DFT results

Q: What does LAK give for rhombohedral Ga2 La1 Zn1 (R-3m) (remark: doubtful: it includes the strain energy of another functional's geometry)?
A: The formation energy is -0.54 eV/atom.

Q: What does LDA give for rhombohedral magnesium sulfide (R3m)?
A: The volume is 22.4 Å³/atom.
Measurements on MgS (Fm-3m) find a volume of 17.61 Å³/atom (diffraction).

Task: estimate the r2SCAN+SOC result for rhombohedral Ag3 Au1 Se2 (R32) (-1% uniaxial strain along [11-20]).
Answer: energy relative to the unstrained cell 0.155 meV/atom and uniaxial stress, positive in tension -0.221 GPa

Task: estimate the PBEsol result for cristobalite-type boron arsenate (+2.4% biaxial strain in the (110) plane, other dimensions held).
Answer: energy relative to the unstrained cell 4.793 meV/atom and mean in-plane stress, positive in tension 3.169 GPa

Q: What does HISS+SOC give for rock-salt tin telluride (+2% biaxial strain in the (111) plane, other dimensions held) (remark: doubtful: so small a gap may close between the k-points)?
A: The calculated band gap is 0.03 eV.
As measured, unstrained SnTe (Fm-3m) has a band gap of 0.18 eV.

Q: What does r2SCAN give for half-Heusler TaFeSb (+1.6% biaxial strain in the (111) plane)?
A: The lowest optical phonon at the zone centre (negative if imaginary) is 173.6 cm⁻¹, the mean lattice thermal conductivity at 300 K is 26.17 W/(m K), the lattice thermal conductivity across the c axis at 300 K is 26.06 W/(m K), the lattice thermal conductivity along the c axis at 300 K is 26.41 W/(m K) and the mean lattice thermal conductivity at 300 K with a single isotope of each element is 26.42 W/(m K).
Experimentally, unstrained TaFeSb (F-43m) has a thermal conductivity of 8.8 W/(m K) (polycrystal, 295 K, laser flash).

Task: estimate the PBEsol result for tetragonal Al2 As1 Bi3 In2 (P-4m2).
Answer: volume 32.2 Å³/atom

Q: What does r2SCAN+rVV10 give for BaMgIn3 (I-4m2)?
A: The density of states within about 0.2 eV of the Fermi level is 0.304 states/eV per atom.

Task: estimate the r2SCAN result for orthorhombic Br1 H1 Tl1 (Immm).
Answer: formation energy -0.68 eV/atom

Q: What does HSE06 give for Mg2Sc2MoWO8 (C2/m) (-1.5% uniaxial strain along [010]) (remark: not the ground state; without LO-TO splitting)?
A: The highest zone-center phonon is 660 cm-1.

Q: What does WC give for MoRu2RhAl2 (P4mm)?
A: The volume is 13.7 Å³/atom.

Task: estimate the LDA result for tetragonal Ca2 O4 V1 (I4/mmm) (on the lattice of Sr2VO4).
Answer: magnetic moment 0.11 μB/atom

Task: estimate the PBEsol result for Sc2ZnAl (P4/mmm) (remark: without LO-TO splitting).
Answer: highest zone-center phonon 279 cm-1

Task: estimate the PBEsol result for tetragonal Co2 Nb1 Ti8 V1 (I4/mmm).
Answer: density 6.001 g/cm³, mean distance to the nearest neighbour 2.634 Å, lattice constant a 4.309 Å, lattice constant c 19.21 Å, mean distance from Nb to its 12 nearest neighbours 2.810 Å and mean distance from V to its 12 nearest neighbours 2.810 Å

Task: estimate the LDA result for hexagonal C1 Hf1 Nb1 Sb1 (P6_3mc).
Answer: volume 16.0 Å³/atom

Q: What does PBEsol+D3(BJ) give for monoclinic Ag2 La2 S1 Se5 Sr2 (C2/m) (remark: doubtful: it includes the strain energy of another functional's geometry)?
A: The formation energy is -1.59 eV/atom.

Q: What does PET-MAD-S 1.6 (machine-learned potential) give for tetragonal Nb2 Si2 W1 (P4/mbm)?
A: The elastic constant C44 is 116.2 GPa, the Poisson's ratio (Hill average) is 0.267, the longitudinal speed of sound in a polycrystal is 6.034 km/s, the transverse speed of sound in a polycrystal is 3.404 km/s and the elastic Debye temperature is 454.9 K.

Task: estimate the LDA result for orthorhombic indium monotelluride (Pnnm).
Answer: highest zone-centre vibration of the computed cell 182.6 cm⁻¹

Task: estimate the r2SCAN result for trigonal Au7 Cu1 Pd1 (P312).
Answer: density of states within about 0.4 eV of the Fermi level 0.294 states/eV per atom, highest zone-centre vibration of the computed cell 169.3 cm⁻¹ and energy of mixing from Pd2Au7 and Cu2Au7 in the P-31m structure -6.259 meV/atom

Task: estimate the HSE06 result for MgSc2Pd3 (P4/mmm) (+3.6% uniaxial strain along [110]).
Answer: calculated band gap 0.00 eV

Q: What does BLYP give for tetragonal Bi1 Cs1 Sr1 (P4/nmm)?
A: The volume is 54.2 Å³/atom.

Q: What does HISS give for orthorhombic Pd1 V1 (Pmma)?
A: The volume is 13.9 Å³/atom.

Q: What does r2SCAN+D3(BJ) give for RbCa2Cl5 (Immm) (at 4.5 GPa)?
A: The lowest optical phonon at the zone centre (negative if imaginary) is 81.40 cm⁻¹, the mean electronic relative permittivity is 2.983 and the long-wavelength refractive index (mean over directions) is 1.727.

Task: estimate the LDA result for rhombohedral Ge3 S1 Se4 Sn2 (R3m) (remark: doubtful: it includes the strain energy of another functional's geometry).
Answer: formation energy -0.34 eV/atom

Q: What does PBEsol give for tetragonal La1 Mg2 Y3 (P4/mmm)?
A: The density of states within about 0.4 eV of the Fermi level is 1.203 states/eV per atom, the highest zone-centre vibration of the computed cell is 225.3 cm⁻¹ and the energy of mixing from MgLa2 and MgY2 in the P4/mmm structure is -1.640 meV/atom.

Q: What does DD-r2SCANH give for monoclinic Al1 Ga1 O8 Sb2 (P2) (+1% biaxial strain in the (001) plane)?
A: The calculated band gap is 4.79 eV.

Q: What does PET-OMat-S (machine-learned potential) give for hexagonal Ca1 In2 La1 Ni4 (P-6m2)?
A: The formation energy is -0.30 eV/atom.

Q: What does N12 give for tetragonal lutetium tantalate (I4_1/a) (remark: doubtful: it includes the strain energy of another functional's geometry)?
A: The formation energy is -3.19 eV/atom.

Task: estimate the PET-OMat-S (machine-learned potential) result for tetragonal Al4 Co6 Cu1 Ru1 (I4mm).
Answer: bulk modulus 163 GPa

Task: estimate the SOGGA result for tetragonal H4 La2 S2 Sr1 (I4/mmm) (on the lattice of SrAc2S2H4) (remark: without LO-TO splitting).
Answer: highest zone-center phonon 945 cm-1

Task: estimate the SCAN0 result for tetragonal As4 Be1 Si2 Zn1 (I-4).
Answer: calculated band gap 2.53 eV

Task: estimate the PET-MAD-S 1.6 (machine-learned potential) result for trigonal lithium hexafluorobismuthate (P312).
Answer: formation energy -2.36 eV/atom